{"compound": "monoclinic Hg₂Zn₂Se₃Te", "space_group": "Pm", "method": "DFT (r2SCAN)", "density [g/cm³]": 6.784, "mean distance to the nearest neighbour [Å]": 2.531, "lattice constant a [Å]": 7.013, "lattice constant b [Å]": 4.254, "lattice constant c [Å]": 7.355, "β of the conventional cell [°]": 90.00}
{"compound": "trigonal K₃Ga₃S₃Te₂Se", "space_group": "P31m", "method": "r2SCAN+D3(BJ)", "volume [Å³/atom]": 28.3}
{"compound": "trigonal Zn₂Al₂Se₅", "space_group": "P3̄m1", "method": "rVV10", "bulk modulus [GPa]": 41}
{"compound": "rhombohedral CaY₂SnO₆", "space_group": "R3", "system": "+3% equibiaxial strain in (101̄0)", "method": "hybrid DFT (HSE06)", "lowest optical phonon at the zone centre (negative if imaginary) [cm⁻¹]": 138.6}
{"compound": "rhombohedral BaGeO₃", "space_group": "R3̄", "system": "-0.5% equibiaxial strain in (112̄0)", "method": "DFT (PBEsol)", "energy relative to the unstrained cell [meV/atom]": 0.349, "mean in-plane stress, positive in tension [GPa]": -0.800}
{"compound": "rhombohedral KNbSe₃", "space_group": "R3̄", "method": "MACE-MPA-0 (machine-learned potential)", "remark": "doubtful", "lowest optical phonon at the zone centre (negative if imaginary) [cm⁻¹]": 11.15}
{"compound": "monoclinic Ca₂HfZrP₄", "space_group": "P2/m", "method": "MACE-MPA-0 (machine-learned potential)", "remark": "without LO-TO splitting", "top optical phonon [cm-1]": 314}
{"compound": "orthorhombic ordered Sn₀.₂₅Si₀.₇₅O₂", "space_group": "Cmmm", "method": "DD-r2SCANH", "computed smallest direct gap [eV]": 6.970}
{"compound": "orthorhombic CaRuZn", "space_group": "Imma", "method": "DFT (r2SCAN)", "energy of formation [eV/atom]": -0.19}
{"compound": "dolomite (CaMgC₂O₆)", "system": "+1% [0001] uniaxial strain", "observed": "unstrained CaMgC2O6 (R-3): volume 10.72 Å³/atom (diffraction)", "method": "DFT-LDA", "volume [Å³/atom]": 10.3}
{"compound": "Ti3AlC2", "space_group": "P63/mmc", "method": "DFT-LDA", "density of states within about 0.4 eV of the Fermi level [states/eV per atom]": 0.327}
{"compound": "rhombohedral CaCuZnAl", "space_group": "R3m", "method": "hybrid DFT (HSE06)", "volume [Å³/atom]": 20.6}